Computed values

formula	space group	case	theory	remark	result	experiment
Ga2 Zn3	P-3m1, no. 164	-	HSE06 hybrid DFT	without LO-TO splitting	highest optical phonon frequency at Γ 175 cm⁻¹	-
Fr2Ag5AuS4	C2/m	-	DFT (PBEsol)	doubtful: the cell and its end members may not have kept one structure	excess enthalpy over a mechanical mixture of P-3m1 FrAg3S2 and P-3m1 FrAu3S2 -5.125 meV per atom	-
InAl4N5	R-3m	-0.8% biaxial strain in the (0001) plane	r2SCAN meta-GGA	without LO-TO splitting	highest optical phonon frequency at Γ 830 cm⁻¹	-
RhCu4	I4/m	-	AM05	-	density of states N(E) averaged over approximately E_F ± 0.4 eV 0.638 states/eV per atom	-
InAl3P3As	P3m1	-	DFT-LDA	-	mean atomic volume 21.7 Å³ per atom	-
YRuAl	P-62m	-	r2SCAN meta-GGA	-	mean atomic volume 18.8 Å³ per atom	-
NbRu2Zn	Fm-3m	at 10 GPa	PET-MAD-S 1.6 (machine-learned potential)	-	min. optical phonon freq. at Γ (imag. as negative) 207.2 cm⁻¹	-
Ba3 Lu4 O9	R32, no. 155	-	DFT (PBEsol)	-	mean atomic volume 15.9 Å³ per atom	Ba3 Lu4 O9 (R3): volume = 16.24 Å³/atom (diffraction)